DFT results

formula & symmetry & case & method & remark & result & measured \\
\hline
CuSnBi & F-43m & at 4.5 GPa & HSE12 & - & V/N 22.9 Å³ per atom & - \\
Mn$_{2}$FeSi & No. 216 & - & rMGGAC & not the ground state; doubtful & near-Fermi-level density of states (DOS, window half-width ≈ 0.2 eV) 0.283 states/eV per atom; average Fermi velocity 2.949 10⁵ m/s; spin polarization near E$_{F}$ 19.75 %; largest atomic spin magnetic moment 3.524 Bohr magnetons & - \\
KBa$_{2}$O$_{6}$At & No. 148 & - & r²SCAN & - & volumetric mass density 5.926 g/cm³; mean nearest-neighbour distance 2.191 Å; unit-cell edge length a 6.371 Å; unit-cell edge length c 14.82 Å; average K-site bond length (6 nearest neighbors) 2.558 Å & - \\
Pt2IrGe & Fmmm & - & PET-OMat-S (machine-learned potential) & - & V/N 15.3 Å³ per atom & - \\
SrRu$_{2}$P$_{2}$ & No. 139 & - & GGA-PBEsol & - & formation energy -0.96 eV per atom & - \\
CO$_{2}$ & No. 166 & P = 1.5 GPa & HSE06+D3 & - & frequency of the lowest Γ-point optical mode (negative values denote imaginary frequencies) 174.0 cm⁻¹ & - \\
Sc$_{3}$Pt$_{2}$ & No. 164 & - & GGA-PBEsol & - & near-Fermi-level density of states (DOS, window half-width ≈ 0.2 eV) 0.533 states/eV per atom; G$_{Hill}$ 47.40 GPa; aggregate Young's modulus Y (VRH) 125.5 GPa; stiffness matrix element C11 175.5 GPa; stiffness matrix element C12 86.17 GPa; stiffness matrix element C13 90.87 GPa & - \\
NbVAu2 & P4/mmm & - & HSE & - & frequency of the lowest Γ-point optical mode (negative values denote imaginary frequencies) 73.13 cm⁻¹ & - \\
CaRhNiSi$_{2}$ & No. 119 & - & r²SCAN & - & formation energy -0.82 eV per atom & - \\
Hf$_{4}$Nb$_{4}$InSn & No. 65 & - & r²SCAN & - & theoretical band-gap energy 0.00 eV & - \\
CsRb3AuI2Cl & Pm & - & HSE & doubtful: it includes the strain energy of another functional's geometry & Rb$_{4}$AuI$_{2}$Cl–Cs$_{4}$AuI$_{2}$Cl mixing energy (P2/m endmembers as reference) 2.157 meV/atom & - \\
Cd$_{3}$SnS$_{2}$Se$_{2}$ & No. 65 & - & r²SCAN & - & volumetric mass density 6.210 g/cm³; mean nearest-neighbour distance 2.791 Å; unit-cell edge length a 8.018 Å; b lattice parameter 11.24 Å; unit-cell edge length c 4.025 Å; average Cd-site bond length (6 nearest neighbors) 2.812 Å & - \\
ZrO$_{2}$ & No. 137 & - & r²SCAN & - & frequency of the lowest Γ-point optical mode (negative values denote imaginary frequencies) 102.1 cm⁻¹; average high-frequency dielectric constant 5.073; n$_{∞}$ (orientational average) 2.252; optical birefringence (extraordinary minus ordinary) -0.132 & electronic permittivity 4.9 (tetragonal, average over directions); ZrO2 (baddeleyite, P21/c): size of the birefringence 0.07 (single crystal, at 589 nm); ZrO2 (tetragonal, P42/nmc): refractive index 2.05 (film, visible region, approximate) \\
Zr$_{3}$MoIn$_{2}$C$_{2}$ & No. 156 & - & GGA-PBEsol & - & near-Fermi-level density of states (DOS, window half-width ≈ 0.2 eV) 0.337 states/eV per atom; G$_{Hill}$ 91.77 GPa; aggregate Young's modulus Y (VRH) 226.1 GPa; stiffness matrix element C11 264.1 GPa; stiffness matrix element C12 66.26 GPa; stiffness matrix element C13 89.09 GPa & - \\
B2 PdCu & - & - & HISS & - & V/N 13.5 Å³ per atom & volume 13.34 Å³/atom (diffraction) \\
ScAgPdIn & F-43m & - & r²SCAN & - & frequency of the lowest Γ-point optical mode (negative values denote imaginary frequencies) 84.07 cm⁻¹ & - \\
Rb2CaPbO4 & P2/m & - & SevenNet-l3i5 (machine-learned potential) & - & compression modulus 65 GPa & - \\
Ti$_{3}$C & No. 167 & cell parameters taken from Ti$_{3}$O & GGA-PBEsol & - & frequency of the lowest Γ-point optical mode (negative values denote imaginary frequencies) 66.99 cm⁻¹ & - \\
TaWMoAs3 & R3 & - & r²SCAN & - & volumetric mass density 11.46 g/cm³; mean nearest-neighbour distance 2.567 Å; unit-cell edge length a 5.835 Å; unit-cell edge length c 10.11 Å; average As-site bond length (6 nearest neighbors) 2.573 Å & - \\
HZnOF & No. 62 & - & SevenNet-l3i5 (machine-learned potential) & - & frequency of the lowest Γ-point optical mode (negative values denote imaginary frequencies) 65.20 cm⁻¹ & - \\
Ba$_{2}$Ni$_{2}$Pt & No. 164 & - & PET-OMat-S (machine-learned potential) & - & V/N 30.5 Å³ per atom & - \\
Be$_{2}$C$_{3}$ & No. 58 & uniaxial strain ε = +3.6% along [010] & LDA & - & frequency of the lowest Γ-point optical mode (negative values denote imaginary frequencies) 251.8 cm⁻¹; average high-frequency dielectric constant 7.537; n$_{∞}$ (orientational average) 2.745 & - \\
MgZrN$_{2}$ & No. 166 & P = 5 GPa & GGA-PBEsol & - & V/N 11.0 Å³ per atom & - \\
CaNi$_{2}$Ga & No. 194 & - & r²SCAN & - & near-Fermi-level density of states (DOS, window half-width ≈ 0.2 eV) 0.571 states/eV per atom & - \\
HfSn$_{2}$GeO$_{8}$ & No. 35 & - & vdW-DF-cx & - & electron effective mass 0.28 m_e & - \\
Ti6GaC & R-3 & - & LDA & - & theoretical band-gap energy 0.00 eV & - \\
Hf$_{2}$ZrVN$_{2}$ & No. 6 & - & r²SCAN & - & electron-phonon coupling strength λ 0.388; mean free path of electrons at 300 K 4.492 nm & - \\
ordered In$_{1.5}$Al$_{0.5}$S$_{3}$ & No. 8 & P = 2 GPa & DD-RSH-CAM & - & theoretical band-gap energy 1.90 eV & - \\
Rb2TiCl4Br2 & I4/mmm & - & GGA-PBEsol & - & G$_{Hill}$ 6.85 GPa; aggregate Young's modulus Y (VRH) 17.47 GPa; ν (Hill average) 0.275; polycrystalline longitudinal elastic wave velocity v$_{l}$ 2.562 km s⁻¹; isotropic aggregate V$_{S}$ 1.428 km s⁻¹ & - \\
Au$_{9}$InSb$_{2}$ & No. 164 & - & GGA-PBEsol & - & frequency of the lowest Γ-point optical mode (negative values denote imaginary frequencies) 27.15 cm⁻¹ & - \\
ordered CaRu$_{2}$GeAs$_{0.5}$P$_{0.5}$ & No. 38 & - & GGA-PBEsol & - & near-Fermi-level density of states (DOS, window half-width ≈ 0.4 eV) 0.469 states/eV per atom; G$_{Hill}$ 67.17 GPa; aggregate Young's modulus Y (VRH) 170.4 GPa; largest normal-mode wavenumber at the simulation cell's Brillouin-zone center 385.0 cm⁻¹; CaRu$_{2}$GeAs–CaRu$_{2}$GeP mixing energy (I4mm endmembers as reference) 0.573 meV/atom; ν (Hill average) 0.269 & - \\
RbVF$_{6}$ & No. 166 & - & HSE & - & V/N 16.6 Å³ per atom & - \\